Calculated properties

formula	space group	system	theory	remark	highest zone-center phonon [cm⁻¹]	experiment
KAu5	P6/mmm	-	LDA	without LO-TO splitting	185	-
ZrWS4	P-6m2	-	GFN1-xTB (tight binding)	doubtful: it relaxed to a cell whose proportions differ from the given one's by over 8%; without LO-TO splitting	391	-
GaAs	R-3m	with the lattice vectors of GaP	GFN1-xTB (tight binding)	without LO-TO splitting	313	unstrained GaAs (F-43m): highest zone-centre phonon = 268.2 cm⁻¹ (far-infrared ellipsometry)
WC-type NbN	-	shear strain of +1.2% between the [1-100] and [11-20] directions	PBEsol	without LO-TO splitting	548	-
WS3	Pm-3m	+2.4% biaxial strain in the (111) plane, other dimensions held	rev-vdW-DF2	without LO-TO splitting	329	-
MgI2	R-3m	+1.5% biaxial strain in the (0001) plane	PBE+D3(BJ)	without LO-TO splitting	257	-
Hg2ZnTe3	C2	-	PET-OMat-S+D3(BJ) (machine-learned potential)	without LO-TO splitting	199	-
SbGaN2	P3m1	-	PBEsol	without LO-TO splitting	651	-